[PBEsol] B2 TiOs: E_form = -0.72 eV per atom
[r2SCAN] rock-salt InTe, at 6 GPa: volume = 27.3 Å^3/atom [lab value: InTe (Fm-3m) at ambient pressure: volume 29.22 Å³/atom (diffraction)]
[PBEsol] TiZr2N3 [P-3m1]: density ρ = 6.870 g cm⁻³, average nearest-neighbor distance ⟨dNN⟩ = 2.206 Å, a = 3.147 Å, c lattice constant = 7.675 Å, average distance from the Ti site to its 6 nearest neighbors = 2.159 Å
[PBE] Ga2AlN3 [P-3m1]: calculated direct band gap = 2.634 eV [lab value: Ga2AlN3 (alloy, P63mc): band gap 4.09 eV (film, photoluminescence peak)]
[PBEsol] B2 SiRu: N(E) within ~0.4 eV of EF = 0.150 states/eV per atom, Voigt–Reuss–Hill shear modulus = 119.5 GPa, modulus of elasticity (Hill average) = 313.4 GPa, single-crystal elastic constant C11 = 543.5 GPa, single-crystal elastic constant C12 = 144.3 GPa, single-crystal elastic constant C44 = 83.62 GPa
[PBEsol] Al₃As₂Sb [I4̄m2] (remark: without LO-TO splitting): ω_max(Γ) = 365 cm^-1
[PBEsol] TiAl [I4₁/amd]: intrinsic resistivity at 300 K = 27.8 μΩ·cm [lab value: TiAl (P4/mmm): resistivity 31 μΩ cm (295 K)]
[r2SCAN] NiSi2 [Fm-3m], -2.25% uniaxial strain along [001], other dimensions held: phonon-limited basal-plane resistivity at 300 K = 10.96 μΩ·cm, ρph(300 K) along c = 11.86 μΩ·cm, dimensionless electron–phonon coupling λel-ph = 0.258, electronic MFP λe (T = 300 K) = 14.74 nm [lab value: unstrained NiSi2 (Fm-3m): resistivity 50 μΩ cm (approximate)]
[r2SCAN] Au₂S [Pn3̄m], +1% biaxial strain in the (001) plane: E_strained − E_unstrained = 0.302 meV/atom, average in-plane normal stress (+ tensile, − compressive) = 0.202 GPa
[PBEsol] Sc2Al5Rh [I4/mmm]: isotropic aggregate VP = 7.056 km s⁻¹, speed of sound (shear waves, polycrystal) = 4.198 km s⁻¹, θD from the mean sound velocity = 545.8 K
[PBEsol] O3-NaScO₂ [R3̄m], +1% biaxial strain in the (0001) plane (remark: without LO-TO splitting): ω_max(Γ) = 520 cm^-1
[GW (G₀W₀@LDA)] CaGaSiH [P3m1]: calculated energy band gap = 0.68 eV
[LDA] HfSiS [P4/nmm]: volume = 15.9 Å^3/atom [lab value: volume 16.52 Å³/atom (diffraction)]
[PBEsol] cuprite (Cu₂O), +1% biaxial strain in the (001) plane, other dimensions held: electron band mass = 0.93 m_e [lab value: unstrained Cu2O (Pn-3m): electron mass 0.98 m_e]
[PBEsol] CuTaW₂ [P4mm]: single-crystal elastic constant C13 = 189.5 GPa, single-crystal elastic constant C33 = 359.4 GPa, single-crystal elastic constant C44 = 112.8 GPa, unscreened plasma energy averaged over polarisation directions = 3.878 eV, ab-plane unscreened plasma frequency = 3.868 eV, ωp ∥ c = 3.899 eV
[LDA] auricupride (AuCu₃), at 4 GPa (remark: doubtful): average vF = 8.414 10⁵ m/s